Computed values

ordered Hf0.5Zr0.5N (P-6m2) | r2SCAN (remark: without LO-TO splitting) | highest-frequency Γ mode without LO–TO splitting 636 1/cm
D022 titanium trialuminide, 1.5 GPa | EAM (force field) (remark: doubtful: it relaxed to a cell whose proportions differ from the given one's by over 8%) | V/N 16 A^3/atom
B1 barium sulphide | r2SCAN | direction-averaged hole mass mh (harmonic mean) 0.624 m_0
Heusler ZrNi2Sn | PET-OMAD-S (machine-learned potential) | bulk elastic modulus 148 GPa
In1 Pt3 (Pm-3m), cell parameters taken from Ag3In | vdW-DF-C09 | DOS within ~0.2 eV of EF 0.868 states/eV per atom | average vF 3.555 10⁵ m/s
Ag1 Au1 Pd2 Sn1 (P3m1) | PBEsol | calculated VBM–CBM gap 0.0 eV
strontium digallide (SrGa2) (P6/mmm) | PET-OMat-S (machine-learned potential) | V/N 26 A^3/atom
Mo (Im-3m) | r2SCAN | DOS within ~0.2 eV of EF 0.565 states/eV per atom | average vF 8.282 10⁵ m/s | Drude plasma energy ħω_p averaged over directions 8.673 eV | orientation-averaged ρλ product 6.240 10⁻¹⁶ Ω m² [expt.: plasma energy 5.78 eV (from infrared Drude fit, optical); Mo (Im-3m): product of resistivity and mean free path 6.2 10⁻¹⁶ Ω m² (film, 295 K, by Fuchs' model, Fuchs-Sondheimer fit of resistivity against thickness)]